First-principles data

As1 In2 P1 (P-4m2); r2SCAN meta-GGA; volume 27.1 Å³ per atom
Co4 Ge1 Si3 (R3), (0001) plane strained biaxially by +1%; GFN1-xTB (tight binding); volume 11.7 Å³ per atom
Al2 As1 In2 N3 (Cm); GGA-PBEsol; volume 15.3 Å³ per atom
Nb1 O6 Pb2 Ru1 (P4/mmm); SevenNet-l3i5 (machine-learned potential); volume 13.4 Å³ per atom
ScZr2C3 (I4/mmm), +4.5% biaxial strain in the (110) plane; BLYP; volume 14.4 Å³ per atom
Co1 Na2 O4 Pb1 (C2/m); GGA-PBE; volume 12.5 Å³ per atom
antifluorite Mg2Pb, P = 4 GPa; EAM (force field); volume 27.5 Å³ per atom [lab value: Mg2Pb (Fm-3m) at ambient pressure: volume = 26.62 Å³/atom (diffraction)]
Al4 Ga1 P5 (I-4m2), (001) plane strained biaxially by -0.5%; AM05; volume 20.5 Å³ per atom
Ge1 O6 Sn1 Zn2 (R3), (10-10) plane strained biaxially by +1.5%; GGA-PBE; volume 11.0 Å³ per atom
WTiAl10 (P312); GGA-PBE; volume 15.9 Å³ per atom
Ag6 Bi1 In1 (Pmm2); PET-MAD-S 1.6 (machine-learned potential); volume 19.5 Å³ per atom
Ba1 Cd1 Sb2 (I4/mmm), (001) plane strained biaxially by -3%; RPBE; volume 33.0 Å³ per atom